Simulation summary

ZnO (zinc(II) oxide), (10-10) slab, 8.5-Å-thick slab | PBE+D4 | theoretical electronic band gap: 1.06 eV; vs experimental value: bulk ZnO (P63mc): band gap = 3.3 eV (298 K)
(110) tetragonal ZnNi surface, 7.5-Å-thick slab | DFT-PBEsol | specific surface energy: 1.96 J m-2
orthorhombic ZrGeTe<sub>4</sub> (Cmc2<sub>1</sub>), 2D sheet, 1L | DFT-HSE06 | theoretical electronic band gap: 1.25 eV; vs experimental value: ZrGeTe4 (Cmc21): optical gap = 0.5 eV (roughly, an indirect gap, at room temperature, from a Tauc plot, on bulk flakes)
FeB-type zirconium monosilicide | BLYP | density of states N(E) averaged over approximately E<sub>F</sub> ± 0.2 eV: 0.269 states/eV per atom
monoclinic zirconium tantalum carbide (Zr<sub>2</sub>Ta<sub>5</sub>C<sub>7</sub>) (C2/m), neutral antisite zirconium on the tantalum sublattice (site 3 of 3), 28-atom simulation cell, with respect to the elemental phases | PET-OMat-S (machine-learned potential) | defect formation enthalpy ΔH<sub>f</sub>: -0.61 eV
trigonal iridium aluminum silicide (Ir<sub>2</sub>AlSi<sub>2</sub>) (P-3m1) | PET-OMat-S (machine-learned potential) | cell volume per atom: 15.0 Å³ per atom
SnO (stannous oxide), arsenic dopant on an oxygen site in a sheet, 25% As doping | DFT (LDA) | thickness between the outermost atoms: 3.267 Å | mean dopant-site bond length (CN = 3): 2.758 Å | per-atom area change ΔA/A<sub>0</sub>: 16.18 %
LaNiSi (I41md), Zn substituting for Ni, under -1.5% of biaxial strain in the (001) plane (on the ordered crystal's own axes), 1 in 10 | DFT-PBEsol | lattice constant a: 4.079 Å | c-axis lattice parameter: 14.14 Å | mean dopant-site bond length (CN = 3): 2.431 Å | per-atom volume change ΔV/V<sub>0</sub>: 0.905 %
wurtzite GaN (P63mc), Si substituting for N, 1 in 18 | PBE+D3(BJ) (remark: doubtful: the moment doesn't fit the electron count, so bands are partly filled on this k-mesh) | theoretical widest DOS gap near the Fermi level E<sub>F</sub>: 0.465 eV | theoretical energy gap between occupied and unoccupied states: 0.000 eV; vs experimental value: undoped GaN (2H, P63mc): band gap = 3.4 eV
monoclinic cesium potassium chloride (CsK<sub>3</sub>Cl<sub>4</sub>) (C2/m), rubidium dopant on a cesium site, 1 of 4 replaced | PBE+D3(BJ) (remark: doubtful: it includes the strain energy of another functional's geometry) | energy of substitution: -0.04 eV
rhombohedral magnesium zinc tin oxide (MgZnSn<sub>2</sub>O<sub>6</sub>) (R3) | rigid-ion Morse (force field) | Hill-averaged shear modulus G<sub>H</sub>: 64.37 GPa | Young's modulus (Voigt–Reuss–Hill average): 168.8 GPa | elastic tensor component C<sub>11</sub>: 288.2 GPa | elastic tensor component C<sub>12</sub>: 115.1 GPa | elastic tensor component C<sub>13</sub>: 81.46 GPa | elastic tensor component C<sub>33</sub>: 228.0 GPa
SiGe<sub>5</sub>P<sub>6</sub>, 2D sheet | DFT-PBEsol | E<sub>vac</sub> − E<sub>VBM</sub>: 5.62 eV
Si2CGe (R3m), (11-20) surface, 10.0 Å film | MACE-MPA-0 (machine-learned potential) | specific surface energy: 0.62 J m-2
SnPtS2Se2 (C2/m) | PBE+D3(BJ) | lowest ω<sub>opt</sub>(Γ) (< 0 if imaginary): 80.48 cm^-1
Co2Ni3CuAl6 (Pmm2) | DFT-PBEsol | density of states N(E) averaged over approximately E<sub>F</sub> ± 0.4 eV: 0.432 states/eV per atom
tetragonal Th<sub>2</sub>Zn intermetallic (I4/mcm) | WC | density of states N(E) averaged over approximately E<sub>F</sub> ± 0.4 eV: 1.159 states/eV per atom
(010) orthorhombic tungsten semicarbide surface, 12.1-Å-thick slab | DFT-r2SCAN | specific surface energy: 3.23 J m-2
ZrSSe (P-3m1), sheet, 2 layers | DFT (LDA) | theoretical E<sub>g</sub>^dir: 1.099 eV
LuNbS6 (Pm), sheet, 1 layer | DFT (LDA) | work function Φ: 6.03 eV
(010) monoclinic Ca<sub>4</sub>CTeI<sub>2</sub> surface (C2/m), 4.2-Å-thick slab | DFT-PBE | EA: 2.27 eV
tetragonal Ag<sub>2</sub>NiSn intermetallic (P4/nmm), (100) slab, 6.3-Å-thick slab | SevenNet-0 (machine-learned potential) | specific surface energy: 0.90 J m-2
w-BN (P63mc), (10-10) surface, 11.0 Å film | DFT-PBE (remark: doubtful: it includes the strain energy of another functional's geometry) | specific surface energy: 1.97 J m-2
orthorhombic AuCu<sub>2</sub>Sn intermetallic (Cmcm), (010) slab, 9.6-Å-thick slab | DFT-PBEsol | mean nearest-neighbour (NN) spacing: 2.645 Å | slab thickness between the outermost nuclei: 8.015 Å | shortest nearest-neighbor distance: 2.604 Å
monoclinic hafnium zirconium selenide (Hf<sub>2</sub>ZrSe<sub>6</sub>) (C2/m), bismuth dopant on a selenium site (next to 3 Hf), 1 of 36 replaced | PBE+D3(BJ) (remark: doubtful: the moment doesn't fit the electron count, so bands are partly filled on this k-mesh) | total magnetic moment per cell: 0.727 μ_B | highest spin moment of any atom: 0.142 μ_B